Computed values

orthorhombic FeCoPd in Pnma; GGA-PBEsol; volume: 12.3 Å³ per atom
cubic Ta$_{7}$Co in Pm$\bar{3}$, +1.5% biaxial strain in the (001) plane; r²SCAN; density: 15.61 g/cm³; mean distance to the nearest neighbour: 2.646 Å; shortest distance from Co to its first shell of neighbours: 2.865 Å; longest distance from Co to its first shell of neighbours: 2.927 Å; strain normal to the (001) plane: -1.267 %
rhombohedral GeHfO$_{3}$ in R3m; r2SCAN-L; hole mass (harmonic mean over directions): 1.534 m_e
orthorhombic Fe$_{5}$Co$_{6}$In in Immm, -1.6% biaxial strain in the (001) plane; HISS; density of states within about 0.4 eV of the Fermi level: 0.145 states/eV per atom; spin polarisation near the Fermi level: 45.37 %; largest spin moment on one atom: 3.318 μB
MnCoNbSi2 in I-4m2; LDA (remark: not the ground state; doubtful); elastic constant C44: 94.84 GPa; magnetocrystalline anisotropy (positive for an easy axis): 0.018 meV/atom; magnetocrystalline anisotropy per volume (positive for an easy axis): 0.233 MJ/m³; orbital moment of the most magnetic element: 0.027 μB; Poisson's ratio (Hill average): 0.351; longitudinal speed of sound in a polycrystal: 6.803 km/s
Mg3Au2Zn in Cmmm; r²SCAN; formation energy: -0.46 eV per atom
monoclinic MgNi$_{2}$O$_{3}$ in C2/c; rigid-ion Morse (force field) (remark: not the ground state); volume: 9.3 Å³ per atom
NbMo2SiN2 in P4mm; GGA-PBEsol; density of states within about 0.2 eV of the Fermi level: 0.726 states/eV per atom
rhombohedral BaSnO$_{3}$ in R$\bar{3}$, at 10 GPa; HSE; calculated band gap: 4.80 eV; vs measured: BaSnO3 (cubic perovskite, Pm-3m) at ambient pressure: band gap 3.17 eV (single crystal, 5 K, optical absorption)
ScTa2Al4 in I4/mmm; r2SCAN+D3(BJ)-ATM; formation energy: -0.40 eV per atom
cubic Ta$_{3}$VMn$_{4}$Co$_{8}$ in Pm$\bar{3}$m, +0.5% biaxial strain in the (111) plane; r²SCAN; density of states within about 0.4 eV of the Fermi level: 0.465 states/eV per atom; spin polarisation near the Fermi level: 72.62 %; largest spin moment on one atom: 3.572 μB
monoclinic C$_{3}$H$_{6}$NSb in C2/c; HSE06+D3(BJ); volume: 11.6 Å³ per atom; vs measured: volume 12.48 Å³/atom (173 K, diffraction)
orthorhombic MgReS$_{4}$ in Cmmm; TPSS (remark: doubtful: it includes the strain energy of another functional's geometry); formation energy: -0.34 eV per atom
hexagonal La$_{2}$LuScO$_{6}$ in P$\bar{6}$m2; r²SCAN; electron effective mass: 0.55 electron masses
orthorhombic TaCo$_{6}$Ag$_{5}$ in Cmmm; GGA-PBEsol; density of states within about 0.4 eV of the Fermi level: 1.218 states/eV per atom; spin polarisation near the Fermi level: -68.92 %; largest spin moment on one atom: 1.283 μB
Hg2GeSiAs4 in Fmm2; PET-OMat-S (machine-learned potential) (remark: without LO-TO splitting); highest zone-center phonon: 334 cm⁻¹
rhombohedral ZnMn$_{2}$TiO$_{6}$ in R3, -1.5% biaxial strain in the (0001) plane; PBEsol+DMFT; largest lasting moment of a d shell in the paramagnet: 4.769 μB; largest instantaneous moment of a d shell: 4.793 μB
PtPd7 in Cmmm, +1.5% uniaxial strain along [001]; r²SCAN; volume: 15.0 Å³ per atom
Cu2Ni3Sn2 in Cm, +4.5% shear strain between [100] and [010]; GGA-PBEsol; calculated band gap: 0.00 eV
tetragonal Zn$_{2}$InSb$_{2}$ in I4/mmm, +2.4% biaxial strain in the (110) plane; HSE12s; volume: 26.3 Å³ per atom
orthorhombic MoWGe$_{4}$ in Cmmm; r²SCAN; longest distance from W to its first shell of neighbours: 2.768 Å
rhombohedral CsOsBr$_{6}$ in R$\bar{3}$m, at 1 GPa; HSE; calculated band gap: 1.09 eV
Sr3Zn6Al3SiGe2 in C2; GGA-PBEsol; calculated band gap: 0.00 eV
K2ZrTaO6 in Fm-3m, +1.5% biaxial strain in the (001) plane; TM; density of states within about 0.2 eV of the Fermi level: 0.536 states/eV per atom